First-principles data

Experimentally, unstrained K3VO4 (I-42m) has a volume of 17.82 Å³/atom (diffraction).
Q: What does DFT-PBEsol give for K3VO4 [I-42m] ((001) biaxial strain, ε = -1%)?
A: The cell volume per atom is 19.7 Å^3/atom.

Task: estimate the PBEsol+DMFT result for Mg2AuNi [P4/mmm].
Answer: calculated Eg 0.00 eV

Q: What does DFT-PBEsol give for CaMgAg4 [F-43m]?
A: The electronic density of states near the Fermi level (within about 0.2 eV) is 0.525 states/eV per atom, the isotropic shear modulus μ (Hill approximation) is 26.83 GPa, the isotropic Young's modulus in the Voigt–Reuss–Hill (VRH) scheme is 71.97 GPa, the second-order elastic constant C11 is 101.3 GPa, the second-order elastic constant C12 is 62.73 GPa and the second-order elastic constant C44 is 33.44 GPa.

Q: What does DFT-r2SCAN give for Cd5BeS4Se2 [Pmm2]?
A: The formation energy is -0.81 eV/atom.

Q: What does PET-OMat-S (machine-learned potential) give for Bi2O2S [P-3m1] ((0001) biaxial strain, ε = -2%)?
A: The energy relative to the unstrained structure is 6.664 meV/atom and the half-trace of the in-plane stress tensor (compression negative) is -2.970 GPa.

Task: estimate the DFT-r2SCAN result for Ga3P2Sb [I-4m2] (at 3 GPa).
Answer: lattice constant a 3.964 Å, unit cell dimension c 16.82 Å, density ρ 4.936 g/cc, avg. NN distance rNN 2.399 Å, shortest Sb nearest-neighbour distance 2.555 Å and longest Sb–X distance (X = first-shell neighbor) 2.555 Å

Q: What does DFT-HSE06 give for Hf2VPt [P4/mmm]?
A: The calculated Eg is 0.00 eV.

Q: What does HISS give for Ru2Pt [I4/mmm]?
A: The electronic density of states near the Fermi level (within about 0.2 eV) is 0.605 states/eV per atom and the mean Fermi velocity ⟨vF⟩ is 7.461 10⁵ m/s.

Experimentally, FePd3 (Pm-3m) has a saturation moment per atom of 1.1 μB (magnetic induction).
Task: estimate the DFT-r2SCAN result for FePd3 [R-3m].
Answer: net magnetization 1.11 μB per atom

Task: estimate the DFT-HSE06 result for In2Ga2As3Sb [Amm2] (constrained to the In2Ga2P3Sb lattice).
Answer: calculated Eg 0.36 eV

Q: What does optB88-vdW give for In2AlGaSe4 [P1] (under biaxial strain of +1.6% in the (001) plane, other dimensions fixed)?
A: The calculated minimum direct band gap is 0.969 eV.

Task: estimate the DFT-r2SCAN result for TaTi2Mo3Al2 [C2].
Answer: cell volume per atom 15.9 Å^3/atom

Experiment gives PdSe2 (orthorhombic puckered pentagonal layered, Pbca) a highest zone-centre phonon of 271.5 cm⁻¹ (300 K, Raman).
Task: estimate the DFT (LDA) result for 1T-PdSe2 (remark: without LO-TO splitting).
Answer: highest optical phonon frequency at Γ 232 cm⁻¹

Task: estimate the SevenNet-l3i5+D3(BJ) (machine-learned potential) result for K2FeGeTe4 [I-42m] (-0.5% uniaxial strain along [001]).
Answer: cell volume per atom 30.6 Å^3/atom

Q: What does SevenNet-0 (machine-learned potential) give for Ag3PdCu2Sn2 [Amm2]?
A: The formation energy is -0.07 eV/atom.

Task: estimate the DFT-PBEsol result for Sn2Si3 [Cm] (on the lattice of Ge2Si3) (remark: without LO-TO splitting).
Answer: highest optical phonon frequency at Γ 586 cm⁻¹

Task: estimate the DFT-PBEsol result for TiRuAl2 [P4/mmm].
Answer: bulk modulus K 150 GPa

Q: What does DFT-HSE06 give for RbCaSbI6 [P312]?
A: The calculated minimum direct band gap is 3.231 eV.

Q: What does DFT-PBEsol give for CuAl3P2Se2 [P-4m2] (+2% biaxial strain in the (001) plane)?
A: The lowest optical-branch frequency at the BZ center (negative for an imaginary mode) is 60.38 cm⁻¹.

Q: What does DFT-PBEsol give for SrAuZn2Ge [I4mm] (constrained to the CaAuZn2Ge lattice)?
A: The calculated Eg is 0.00 eV.

Q: What does rev-vdW-DF2 give for InAl5N4Sb2 [R3] (remark: doubtful: it includes the strain energy of another functional's geometry)?
A: The formation energy is -0.55 eV/atom.

Task: estimate the PET-OMat-S (machine-learned potential) result for Sr3CaO4 [Pm-3m] (uniaxial ε_[001] = +1%, ε⊥ = 0).
Answer: energy relative to the unstrained structure 0.826 meV/atom and stress along the uniaxial loading direction (positive for tension) 1.561 GPa

Q: What does N12 give for Li2AlIrO4 [P2/m]?
A: The formation energy is -1.82 eV/atom.

Q: What does DFT-PBEsol give for SnPb2SSe2 [P-3m1]?
A: The isotropic shear modulus μ (Hill approximation) is 31.58 GPa, the isotropic Young's modulus in the Voigt–Reuss–Hill (VRH) scheme is 79.77 GPa, the second-order elastic constant C11 is 96.12 GPa, the second-order elastic constant C12 is 28.38 GPa, the second-order elastic constant C13 is 43.74 GPa and the second-order elastic constant C33 is 81.15 GPa.

Task: estimate the MACE-MPA-0 (machine-learned potential) result for VRuAuZn [F-43m].
Answer: cell volume per atom 14.6 Å^3/atom

Task: estimate the MS2 result for Ag2CdSiSe4 [I-42m] (uniaxial ε_[001] = +1%, ε⊥ = 0).
Answer: calculated minimum direct band gap 0.760 eV

Task: estimate the PET-OMat-S (machine-learned potential) result for HfSn2SSe5 [P3m1] (remark: doubtful: it includes the strain energy of another functional's geometry).
Answer: formation energy -0.70 eV/atom

Q: What does DFT-HSE06 give for Si2CGe [P63mc]?
A: The electronic density of states near the Fermi level (within about 0.2 eV) is 0.118 states/eV per atom.

Q: What does B1WC give for beta-Al2TiO5 [Cmcm] (-1.2% uniaxial strain along [010])?
A: The calculated Eg is 4.53 eV.

Q: What does DFT-PBEsol give for CsCdP [P-6m2] (remark: doubtful: the gap is so narrow that the bands may be inverted)?
A: The hole effective mass (harmonic mean over directions) is 0.189 m_0.

Q: What does DFT-HSE06 give for β-Si3N4 [P63/m] (+2.25% shear strain between [0001] and [11-20])?
A: The avg. NN distance rNN is 1.730 Å, the shortest Si nearest-neighbour distance is 1.728 Å and the longest Si–X distance (X = first-shell neighbor) is 1.737 Å.

Task: estimate the DFT-r2SCAN result for PtCuGa2 [I-4m2].
Answer: electronic density of states near the Fermi level (within about 0.2 eV) 0.225 states/eV per atom and mean Fermi velocity ⟨vF⟩ 8.462 10⁵ m/s